DFT results

| formula | space group | system | functional | result | expt. |
|---|---|---|---|---|---|
| 1T-vanadium(IV) selenide | - | - | PBE+D3 | elastic modulus C33 47.7 GPa; elastic modulus C44 24.2 GPa; elastic modulus C66 58.9 GPa | - |
| filled skutterudite Fe4LaSb12 | - | - | DFT-PBE | elastic modulus C33 190 GPa; elastic modulus C44 46.5 GPa; elastic modulus C66 46.5 GPa | - |
| scheelite-type PbWO4 | I41/a | - | revPBE | static relative permittivity 56.8 | static permittivity 21.4 (ceramic, microwave frequency) |
| tetragonal tricadmium diphosphide | - | structure relaxed at the r²SCAN level | G0W0@r2SCAN | computed minimum vertical gap between the valence and conduction bands 0.44 eV | band gap 0.55 eV (tetragonal, low (cryogenic) temperature) |
| full-Heusler VRu2Ge | - | - | PBE+D3 | μ_spin(V) 0.87 μB | - |
| benitoite (TiBaSi3O9) | - | - | revPBE+D3 | elastic modulus C33 205 GPa; elastic modulus C44 53.0 GPa; elastic modulus C66 58.3 GPa | - |
| orthorhombic Ag2GeS3 | Cmc21 | - | r2SCAN+rVV10 | volume 21.9 Å³ per atom | volume 22.06 Å³/atom (diffraction) |
| defect chalcopyrite ZnGa2Se4 | I-4 | - | DFT-r2SCAN | cell length a 5.567 Å; lattice parameter c 10.937 Å | a = 5.496, c = 10.99 Å (thiogallate) |